Calculated properties

compound, space group, system, method, remark, result, lab value
Na6S5O, P31m, -1% (0001) biaxial strain, GGA-PBEsol, doubtful, average ε∞ 3.744; direction-averaged n(0) 1.935, -
TiSi3O8, R3m, pressure: 1.5 GPa, DFT-LDA, -, average volume per atom 18.1 Å3/atom, -
cubic SrF2, Fm-3m, +1.2% (110) biaxial strain, AM05, -, average volume per atom 16.5 Å3/atom, unstrained SrF2 (Fm-3m): volume = 16.26 Å³/atom (diffraction)
SnSiO4, C2, +1% (010) biaxial strain, DFT-LDA, -, lattice constant a 5.215 Å; lattice parameter b 9.186 Å; lattice parameter c 8.783 Å; crystal density 3.328 g/cm3; mean nearest-neighbour distance 1.690 Å; min. Sn–1NN distance 1.903 Å, -